[PET-MAD-S 1.6 (machine-learned potential)] BN [F-43m]: V/N = 6 Å3/atom; vs experimental value: volume 5.91 Å³/atom (diffraction)